Simulation summary

HISS gives orthorhombic Ni5Sb in Cmmm, #65 a computed E_gap of 0.00 eV.
rev-vdW-DF2 predicts that tetragonal Ru2Si in I4/mmm, #139 (on the lattice of Pt2Si) (remark: without LO-TO splitting) has a top zone-centre optical mode of 354 cm^-1.
DFT-PBEsol gives cubic LiScAuGa in F-43m, #216 (remark: without LO-TO splitting) a top zone-centre optical mode of 366 cm^-1.
DFT-PBEsol gives orthorhombic Sc2Se2Te in Immm, #71 (on the lattice of Y2Se2Te) a computed direct gap Eg,dir of 1.359 eV.
MACE-MPA-0 (machine-learned potential) gives Hf2NiGa in P4/mmm a ΔHf of -0.40 eV atom⁻¹.
DFT-r2SCAN gives rhombohedral CdTl4P4S in R3m, #160 (at 1.5 GPa) (remark: without LO-TO splitting) a top zone-centre optical mode of 317 cm^-1.
OFR2 gives monoclinic Be3CdTe4 in Cm, #8 a directionally averaged hole effective mass (harmonic mean) of 0.390 m₀.
DFT-r2SCAN gives monoclinic K2ThCu2S4 in C2/m, #12 (+0.5% biaxial strain in the (100) plane) a lattice constant a of 14.52 Å, a unit-cell edge length b of 4.033 Å, a c of 7.656 Å, a mass density of 4.472 g cm⁻³, an average nearest-neighbor distance of 2.593 Å and a shortest K–neighbor distance in the first coordination shell of 3.189 Å. Experiment gives K2ThCu2S4 (C2/m) a = 14.522, b = 4.026, c = 7.566 Å (on the paper's own axes).